First-principles data

- tetragonal ordered MgSe₀.₅S₀.₅ in P4/mmm, No. 123, superlattice with a 1 + 1 repeat: PET-OMat-S (machine-learned potential) isotropic average of the lattice thermal conductivity tensor at 300 K 6.406 W/m-K, κL (⊥ c, 300 K) 6.662 W/m-K, c-axis κ_lat at 300 K 5.894 W/m-K, directionally averaged lattice thermal conductivity at 300 K without isotope scattering 6.526 W/m-K
- hexagonal PtO₂ in P6₃mc, No. 186, (0001) biaxial strain, ε = -1%: PET-OMat-S+D3(BJ) (machine-learned potential) isotropic average of the lattice thermal conductivity tensor at 300 K 320.1 W/m-K, κL (⊥ c, 300 K) 478.8 W/m-K, c-axis κ_lat at 300 K 2.867 W/m-K, directionally averaged lattice thermal conductivity at 300 K without isotope scattering 348.9 W/m-K
- rhombohedral TeO₃ in R-3c, No. 167, at p = 2 GPa: PET-OMat-S+D3(BJ) (machine-learned potential) isotropic average of the lattice thermal conductivity tensor at 300 K 52.97 W/m-K, κL (⊥ c, 300 K) 45.58 W/m-K, c-axis κ_lat at 300 K 67.77 W/m-K, directionally averaged lattice thermal conductivity at 300 K without isotope scattering 54.90 W/m-K
- cubic BaF₂, initial structure: fluorite: PET-MAD-S 1.6 (machine-learned potential) isotropic average of the lattice thermal conductivity tensor at 300 K 8.308 W/m-K, directionally averaged lattice thermal conductivity at 300 K without isotope scattering 8.330 W/m-K [observed: thermal conductivity = 11.72 W/(m K) (single crystal)]
- orthorhombic HfPbGe₂O₈ in Pmmm, No. 47: DFT-PBEsol (remark: doubtful: two programs disagree under PBEsol) isotropic average of the lattice thermal conductivity tensor at 300 K 10.91 W/m-K, directionally averaged lattice thermal conductivity at 300 K without isotope scattering 10.97 W/m-K
- tiemannite (HgSe): DFT-PBEsol isotropic average of the lattice thermal conductivity tensor at 300 K 1.528 W/m-K, directionally averaged lattice thermal conductivity at 300 K without isotope scattering 1.532 W/m-K [observed: thermal conductivity = 0.01 W/(cm K), or 1 W/(m K) (300 K, lattice part)]
- chalcopyrite CuInS2 in I-42d, at 1.5 GPa: DFT-r2SCAN (remark: doubtful: differences from other cells or methods may come from unequal k-meshes, smearings or other settings) isotropic average of the lattice thermal conductivity tensor at 300 K 10.16 W/m-K, κL (⊥ c, 300 K) 9.926 W/m-K, c-axis κ_lat at 300 K 10.64 W/m-K, directionally averaged lattice thermal conductivity at 300 K without isotope scattering 10.21 W/m-K [observed: CuInS2 (chalcopyrite, I-42d) at ambient pressure: thermal conductivity = 0.037 W/(cm K)]
- wurtzite BP in P63mc: PET-OMat-S (machine-learned potential) isotropic average of the lattice thermal conductivity tensor at 300 K 358.1 W/m-K, κL (⊥ c, 300 K) 377.1 W/m-K, c-axis κ_lat at 300 K 319.9 W/m-K, directionally averaged lattice thermal conductivity at 300 K without isotope scattering 388.9 W/m-K [observed: BP (F-43m): thermal conductivity = 540 W/(m K), thermal conductivity = 490 W/(m K), thermal conductivity = 350 W/(m K) (300 K)]
- AgInSe2 in R3m: DFT-PBEsol (remark: doubtful) isotropic average of the lattice thermal conductivity tensor at 300 K 0.885 W/m-K, κL (⊥ c, 300 K) 1.029 W/m-K, c-axis κ_lat at 300 K 0.597 W/m-K, directionally averaged lattice thermal conductivity at 300 K without isotope scattering 0.887 W/m-K [observed: AgInSe2 (I-42d): thermal conductivity = 3 W/(m K) (298 K); AgInSe2 (chalcopyrite, I-42d): thermal conductivity = 3 W/(m K) (300 K)]
- zinc-blende CdTe in F-43m, No. 216: PET-OMat-S (machine-learned potential) isotropic average of the lattice thermal conductivity tensor at 300 K 5.824 W/m-K, directionally averaged lattice thermal conductivity at 300 K without isotope scattering 5.929 W/m-K [observed: thermal conductivity = 7.5 W/(m K) (300 K)]
- rhombohedral WSTe in R3m, No. 160, at p = 0.5 GPa: PET-MAD-S 1.6+D3(BJ) (machine-learned potential) isotropic average of the lattice thermal conductivity tensor at 300 K 21.35 W/m-K, κL (⊥ c, 300 K) 30.91 W/m-K, c-axis κ_lat at 300 K 2.233 W/m-K, directionally averaged lattice thermal conductivity at 300 K without isotope scattering 22.44 W/m-K
- cubic ordered Cd₀.₇₅Hg₀.₂₅Se in P-43m, No. 215: PET-MAD-S 1.6 (machine-learned potential) isotropic average of the lattice thermal conductivity tensor at 300 K 1.198 W/m-K, directionally averaged lattice thermal conductivity at 300 K without isotope scattering 1.208 W/m-K
- rhombohedral Pb₆SnTe₇ in R-3m, No. 166: DFT-r2SCAN isotropic average of the lattice thermal conductivity tensor at 300 K 0.806 W/m-K, κL (⊥ c, 300 K) 0.784 W/m-K, c-axis κ_lat at 300 K 0.850 W/m-K, directionally averaged lattice thermal conductivity at 300 K without isotope scattering 0.807 W/m-K
- rhombohedral ordered Ga₀.₅Al₀.₅BN₂ in R3m, No. 160, (0001) biaxial strain, ε = -1%: PET-OMAD-S (machine-learned potential) isotropic average of the lattice thermal conductivity tensor at 300 K 51.95 W/m-K, κL (⊥ c, 300 K) 66.26 W/m-K, directionally averaged lattice thermal conductivity at 300 K without isotope scattering 54.80 W/m-K
- AlBAs2 in P-4m2, -1% biaxial strain in the (001) plane: PET-OMAD-S+D3(BJ) (machine-learned potential) isotropic average of the lattice thermal conductivity tensor at 300 K 76.64 W/m-K, κL (⊥ c, 300 K) 84.45 W/m-K, c-axis κ_lat at 300 K 61.04 W/m-K, directionally averaged lattice thermal conductivity at 300 K without isotope scattering 77.54 W/m-K
- orthorhombic CuInSSe in I2₁2₁2₁, No. 24: PET-MAD-S 1.6 (machine-learned potential) isotropic average of the lattice thermal conductivity tensor at 300 K 5.220 W/m-K, directionally averaged lattice thermal conductivity at 300 K without isotope scattering 5.248 W/m-K